Simulation summary

compound  space group  system  observed  theory  remark  volume per atom [Å^3/atom]
NiSn  P6$_{3}$/mmc, hexagonal  uniaxially strained by -0.75% along [0001]  unstrained NiSn (P63/mmc): volume = 18.18 Å³/atom (diffraction)  HSEsol  -  16
Ga$_{2}$AlB$_{2}$Sb$_{5}$  R3m, rhombohedral  -  -  r²SCAN  -  25
yttrium dicarbide  Fmmm, orthorhombic  -  YC2 (I4/mmm): volume = 13.95 Å³/atom (diffraction)  r²SCAN  -  14
Cu3TaSe3Te  R3m  -  -  optB88-vdW  -  24
Ti$_{2}$V  Cmcm, orthorhombic  -  -  MACE-MPA-0 (machine-learned potential)  -  16
CsCaP  P4/nmm, tetragonal  at p = 4 GPa  -  PET-MAD-S 1.6 (machine-learned potential)  -  31
ZrNbSe$_{4}$  I$\bar{4}$m2, tetragonal  uniaxially strained by -1% along [001]  -  PET-OMAD-S (machine-learned potential)  -  23
MgCu$_{2}$SnTe$_{4}$  P$\bar{4}$2m, tetragonal  -  -  LDA  -  29
ilmenite-type manganese metastannate  -  -  volume = 12.02 Å³/atom (diffraction)  HSE06  not the ground state  12
Pb$_{2}$HgO$_{2}$Cl$_{2}$  C2/m, monoclinic  -  -  LDA  -  20
HgMn3S2Te2  Cm  -  -  HSE06  -  28
karrooite (magnesium dititanate)  -  -  volume = 11.37 Å³/atom (diffraction)  PBEsol  -  11
NbS$_{2}$IBr  P$\bar{1}$, triclinic  -  -  MACE-MPA-0+D3(BJ) (machine-learned potential)  -  25
magnesium telluride  F$\bar{4}$3m, cubic  uniaxially strained by +2% along [001]  unstrained MgTe (P63mc): volume = 32.42 Å³/atom (diffraction)  LDA  -  33
NbTa4Mo  P3m1  -  -  r²SCAN  -  18
CoTlSi  P2$_{1}$/m, monoclinic  -  -  LDA  -  16
KRbCl$_{2}$F$_{2}$  Cmcm, orthorhombic  -  -  HSE06  -  24
MgZnSe$_{2}$  R$\bar{3}$m, rhombohedral  ε$_{biax}$ = -1.2% in the (10$\bar{1}$0) plane  -  SevenNet-l3i5 (machine-learned potential)  -  20
cadmium(II) oxide  F$\bar{4}$3m, cubic  at p = 12 GPa  CdO (Fm-3m) at ambient pressure: volume = 12.95 Å³/atom (diffraction)  PET-OMat-S (machine-learned potential)  -  15
Ba$_{3}$Sr$_{5}$Sn$_{16}$  Pm, monoclinic  -  -  PET-MAD-S 1.6 (machine-learned potential)  -  34
Ba$_{2}$Ag$_{5}$BiSe$_{5}$S  Cm, monoclinic  -  -  SevenNet-0 (machine-learned potential)  -  27
NbVPd$_{2}$  P4/mmm, tetragonal  -  -  PBEsol  -  15
SnTe2  P-3m1  -  -  rVV10  -  33
AlP  P42/mnm  +1.5% biaxial strain in the (100) plane  -  rSCAN  -  22
Si$_{7}$C  Pmm2, orthorhombic  -  -  PBEsol  -  17
HfNb2N  P4/nmm  -  -  r²SCAN+D3(BJ)  -  15
CaCu$_{2}$SiSe$_{2}$Te$_{2}$  C2, monoclinic  -  -  PET-MAD-S 1.6 (machine-learned potential)  -  26
SrZrN$_{2}$  R$\bar{3}$m, rhombohedral  -  -  PBEsol  -  14
RbNbSe$_{3}$  Cmc2$_{1}$, orthorhombic  ε$_{biax}$ = +1% in the (001) plane  -  HSE06  -  31
AlFeB$_{2}$O$_{6}$  R$\bar{3}$, rhombohedral  -  -  r²SCAN+rVV10  not the ground state  8
Sr$_{3}$SSe$_{2}$  P$\bar{3}$m1, trigonal  uniaxially strained by -0.5% along [1$\bar{1}$00]  -  PET-MAD-S 1.6 (machine-learned potential)  -  30
Mg$_{2}$SSe  P$\bar{4}$m2, tetragonal  uniaxially strained by -1.2% along [001]  -  r²SCAN  -  24